rock salt BaS (Fm$\bar{3}$m) (structure from r2SCAN with the rVV10 vdW correction) was studied in HISS, where its theoretical lowest direct bandgap equals 3.61 eV. When BaS (Fm-3m) is measured, the smallest direct gap is 3.94 eV (NaCl structure, 2 K, at X). Within r²SCAN+D4, CuCrO$_2$ (R$\bar{3}$m) is found to have a theoretical lowest direct bandgap of 2.21 eV. When CuCrO2 (R-3m) is measured, the smallest direct gap is 3.24 eV (powder, 295 K, diffuse reflectance). Within r²SCAN0, ZnBr$_2$ (I4$_1$/acd) is found to have a theoretical lowest direct bandgap of 5.78 eV. Within PBE0, anti-La2O3-type Mg$_3$Sb$_2$ is found to have a theoretical lowest direct bandgap of 2.35 eV. Within QSGW, B2 TlBr (structure from r2SCAN with the rVV10 vdW correction) is found to have a theoretical lowest direct bandgap of 3.81 eV. As measured, it has a smallest direct gap of 3.05 eV (optical). Within B3LYP, GdFe$_3$(BO$_3$)$_4$ (R32) (based on the r²SCAN + U crystal structure) is found to have a theoretical lowest direct bandgap of 3.72 eV. Within vdW-DF3-opt2, Re2O7 (P212121) is found to have a theoretical lowest direct bandgap of 2.74 eV. Within DFT (PBE), demicheleite-(I) (BiSI) (Pnma) (remark: it relaxed far from the starting structure) is found to have a theoretical lowest direct bandgap of 1.91 eV. When it is measured, the smallest direct gap is 1.63 eV (room-temperature photoluminescence peak). Cs$_2$CdGe$_3$S$_8$ (P2$_1$2$_1$2$_1$) was studied in B3LYP, where its theoretical lowest direct bandgap equals 3.70 eV. Experiment gives it a band gap of 3.38 eV (orthorhombic). CsLu$_7$S$_{11}$ (Cmce) (structure from r2SCAN with the rVV10 vdW correction) was studied in PBEsol-1/2, where its theoretical lowest direct bandgap equals 3.21 eV. Within QSGW with the vertex, BaB6 (Pm-3m) (on the HSE06 structure) is found to have a theoretical lowest direct bandgap of 0.71 eV. Within PBE0, BaH2 (Pnma) is found to have a theoretical lowest direct bandgap of 5.16 eV.